DFT results

mBEEF gives dihafnium sulfide (space group P63/mmc, no. 194) ((10-10) in-plane biaxial strain of +2.4%) a volume of 19 Å³/atom. rVV10 gives ZrTiSe4Br4 (space group C2, no. 5) a mh* (harmonic average over directions) of 1.615 mₑ, a shear modulus (VRH average) of 13.57 GPa, a VRH Young's modulus of 34.69 GPa and a Hill-averaged Poisson ratio of 0.278. In experiments on unstrained Fe3Ge (P63/mmc), the volume is 12.21 Å³/atom (diffraction). MACE-MPA-0 (machine-learned potential) predicts that Fe3Ge (space group Fm-3m, no. 225) ((110) in-plane biaxial strain of +2%) has a volume of 12 Å³/atom. PBE0 gives inverse spinel Cd2SnO4 (space group Imma) a calculated band gap of 2.6 eV.